Calculated properties

According to optB88-vdW, rock salt titanium carbide has a DOS near EF (about ±0.4 eV) of 0.164 states/eV per atom, a Drude plasma energy ħω_p averaged over directions of 3.510 eV and a ρ × λ (directional average) of 24.19 10⁻¹⁶ Ω m².
At the DFT (LDA) level, Ir (iridium) shows a DOS near EF (about ±0.4 eV) of 0.938 states/eV per atom.
At the DFT-PBEsol level, ZrNi2Si2 in Fmmm shows a DOS near EF (about ±0.4 eV) of 0.602 states/eV per atom, a Voigt–Reuss–Hill shear modulus of 90.03 GPa, a polycrystalline Young's modulus (Hill) of 232.5 GPa, a ν_VRH of 0.291, a longitudinal wave speed cL in a polycrystal of 6.829 km/s and an isotropic aggregate VS of 3.707 km/s.
At the WC level, B1 tantalum carbide shows a DOS near EF (about ±0.4 eV) of 0.311 states/eV per atom, a Drude plasma energy ħω_p averaged over directions of 8.273 eV and a ρ × λ (directional average) of 6.963 10⁻¹⁶ Ω m². In experiments on TaC (Fm-3m), the plasma energy is 7.9 eV (fit to optical phase data).